Computed values

CaSO4 (space group F-43m), -1% uniaxial strain along [111] by HSE06 → theoretical Eg^dir 6.567 eV
Ir2RhCoAl4 (space group P4/mmm) by PBE → calculated density 10.28 g/cm^3, mean distance to the closest neighbouring atom 2.555 Å, lattice parameter along the a axis 5.960 Å, c-axis length 2.976 Å, mean Ir-site bond distance (CN = 8) 2.580 Å
stannite-type CdCu₂SnTe₄ by CHGNet 0.3.0+D3(BJ) (machine-learned potential) → average volume per atom 30 Å3/atom
ordered Sn₀.₅Ge₀.₅Si₂N₄ (space group No. 6) by GFN1-xTB (tight binding) → B0 142 GPa
Zn3InAlO6 (space group R3m), +1% biaxial strain in the (0001) plane by r2SCAN → E_strain 1.845 meV/atom, ⟨σ∥⟩ (tension positive) 2.673 GPa
magnesium titanate (space group No. 12), under biaxial strain of +2% in the (001) plane by r2SCAN → distance from O to its farthest first-shell neighbor 2.378 Å, (001) out-of-plane strain -1.610 %
AlInN₃Y (space group No. 156) by PBE → hole eff. mass (directional harmonic avg.) 0.716 m_e
lithium indium oxide (space group No. 129), under biaxial strain of -0.75% in the (001) plane by GW (G0W0 from PBEsol) → theoretical energy band gap 2.6 eV; vs measured: unstrained LiInO2 (tetragonal, I41/amd): band gap = 4.0 eV (powder, UV-vis diffuse reflectance)
GePt₃Si₃Ti (space group No. 6), +1% [010] uniaxial strain by MACE-MPA-0 (machine-learned potential) → E_strain 0.332 meV/atom, uniaxial stress (tension positive) 0.694 GPa
AgAu₂In (space group No. 216) by revPBE → density of states N(E) averaged over approximately EF ± 0.2 eV 0.266 states/eV per atom, average Fermi velocity 13.35 10⁵ m/s
ordered MgS₀.₄Se₀.₄Te₀.₂ (space group No. 160) by RPBE → average volume per atom 28 Å3/atom
HgMn₂Pb (space group No. 123) by PBE (remark: not the ground state) → calculated density 10.64 g/cm^3, mean distance to the closest neighbouring atom 2.921 Å, lattice parameter along the a axis 3.467 Å, c-axis length 6.723 Å, mean Pb-site bond distance (CN = 10) 3.143 Å
CdZnO2 (space group R3m) by r2SCAN → second-order elastic constant C33 221.1 GPa, second-order elastic constant C44 15.88 GPa, Poisson's ratio νH in the Hill approximation 0.408, aggregate compressional wave velocity VP 4.927 km/s, transverse elastic wave velocity in the polycrystal 1.944 km/s, Debye temperature from elastic constants 272.8 K
B₂MgO₆Ti (space group No. 148), under biaxial strain of +1.6% in the (112̄0) plane by PBE → c-axis length 15.01 Å, calculated density 3.279 g/cm^3, mean distance to the closest neighbouring atom 1.525 Å, smallest first-neighbour distance of oxygen 1.387 Å, distance from O to its farthest first-shell neighbor 1.391 Å, (112̄0) out-of-plane strain -0.776 %
selenium disulfide (space group No. 5) by HSE06@PBE → theoretical energy band gap 2.1 eV
Zn3MoN4 (space group P21) by WC → average volume per atom 12 Å3/atom; vs measured: Zn3MoN4 (Pmn21): volume = 12.33 Å³/atom (295 K, diffraction)
AlInO₃ (space group No. 221), constrained to the YAlO₃ lattice by r2SCAN+rVV10 → density of states N(E) averaged over approximately EF ± 0.2 eV 0.167 states/eV per atom
silica (space group No. 180), -1% [0001] uniaxial strain by r2SCAN → average strain perpendicular to the loading direction 0.416 %
ordered W₀.₂₅Mo₀.₇₅S₂ (space group No. 25) by PET-OMat-S+D3(BJ) (machine-learned potential) → E_form -1.0 eV atom⁻¹
FeIrMn2 (space group Fm-3m), -1% uniaxial strain along [001] by PBE → density of states N(E) averaged over approximately EF ± 0.2 eV 0.876 states/eV per atom, average Fermi velocity 3.199 10⁵ m/s, spin polarisation in the vicinity of the Fermi level 81.10 %, maximum site-projected spin moment 2.658 μ_B, E_strain 0.364 meV/atom, uniaxial stress (tension positive) -0.913 GPa
ordered Mg₀.₅Cd₀.₅Se (space group No. 160) by RPBE → min. optical phonon freq. at Γ (imag. as negative) 51.18 1/cm
ordered In₀.₅Ga₀.₅Se (space group No. 23) by PBEsol → average volume per atom 24 Å3/atom
wurtzite InN (space group P63mc) by LDA → average volume per atom 15 Å3/atom; vs measured: volume = 15.39 Å³/atom (diffraction)
ordered In₀.₅Al₀.₅Sb (space group No. 8) by PBE → average volume per atom 26 Å3/atom